First-principles data

[HSE06 with spin–orbit coupling] NaBrO2·3H2O [P-1], negative charge carriers (e⁻): Seebeck coefficient at 300 K and a carrier concentration of 1e+18 cm⁻³ = -637 μV K⁻¹, Seebeck coefficient at 300 K and a carrier concentration of 1e+19 cm⁻³ = -439 μV K⁻¹, Seebeck coefficient at 300 K and a carrier concentration of 1e+20 cm⁻³ = -242 μV K⁻¹, Seebeck coefficient at 300 K and a carrier concentration of 1e+21 cm⁻³ = -68 μV K⁻¹
[r2SCAN] Ba2MoO3F4 [Cc] (remark: signs depend on the cell's orientation): ionic contribution to the Pockels coefficient r33 = 11.7 pm/V, ionic contribution to the Pockels coefficient r31 = -9.34 pm/V, ionic contribution to the Pockels coefficient r51 = 6.95 pm/V, ionic contribution to the Pockels coefficient r53 = -6.05 pm/V, ionic contribution to the Pockels coefficient r23 = 4.27 pm/V, ionic contribution to the Pockels coefficient r21 = -4.25 pm/V
[r2SCAN+rVV10] AgInGeSe4 [I-4], T/K = 300: a-axis lattice thermal conductivity = 2.4 W m⁻¹ K⁻¹, lattice thermal conductivity along the b axis = 2.4 W m⁻¹ K⁻¹, κ_lat (c axis) = 2.1 W m⁻¹ K⁻¹
[r2SCAN+rVV10] PdAu2F8 [C2/m] (remark: has imaginary modes; without LO-TO splitting): top zone-centre optical mode = 551 cm^-1
[r2SCAN+rVV10] BiS [Cm]: cell volume per atom = 27.4 A^3/atom
[r2SCAN] La2WO6 [P212121], T/K = 300: median mean free path of heat-carrying phonons = 36 nm, median group velocity of heat-carrying phonons = 2.3 km/s, median relaxation time τ of the heat carriers = 14 ps
[r2SCAN] CuTi2(PO4)3 [R-3c], Cu 2p core level, reference: copper, in space group 225: binding energy relative to the valence band maximum = 931.55 eV, XPS chemical shift = -1.15 eV, initial-state core-level shift = -3.28 eV, final-state screening contribution to the chemical shift = 2.13 eV
[r2SCAN] La3BiO4Se3 [Amm2]: electron Fröhlich coupling constant = 1.95, conduction-band polaron binding energy = 59 meV, conduction-band polaron mass = 0.51 m_e, Frohlich coupling strength for holes = 2.85, h⁺ polaron binding energy = 83 meV, hole polaron effective mass = 2.3 m_e
[r2SCAN with spin–orbit coupling] MgZn2BeO4 [I-42m], negative charge carriers (e⁻): Seebeck coefficient at 300 K and a carrier concentration of 1e+18 cm⁻³ = -349 μV K⁻¹, Seebeck coefficient at 300 K and a carrier concentration of 1e+19 cm⁻³ = -165 μV K⁻¹, Seebeck coefficient at 300 K and a carrier concentration of 1e+20 cm⁻³ = -47 μV K⁻¹
[r2SCAN with spin–orbit coupling] CuS2F [C2221] (remark: The undoped crystal's own electrons and holes change the coefficient by 10 μV/K or more up to 10²¹ per cm³ at 300 K, up to 10²¹ at 600 K and up to 10²¹ at 900 K, and the second set's often at heavier doping and lower temperature too. Those values, of which some even have their sign reversed, hang on the overlap, and on giving electrons and holes the same relaxation time. r2SCAN can close a real gap. HSE06 gives these bands no gap): ni(300 K) = 8.9e+20 per cm³, ni(600 K) = 9.2e+20 per cm³, ni(900 K) = 9.7e+20 per cm³
[r2SCAN] Ho2OSeF2 [P63/m]: holmium phonon band centre = 131 cm^-1, oxygen phonon band centre = 443 cm^-1, selenium phonon band centre = 152 cm^-1, fluorine phonon band centre = 298 cm^-1
[r2SCAN] FeB [Cmcm]: magnetic moment = 0.96 μ_B/atom [experiment: FeB (beta-FeB type, Pnma): saturation moment per atom = 0.55 μB (4 K, magnetometry)]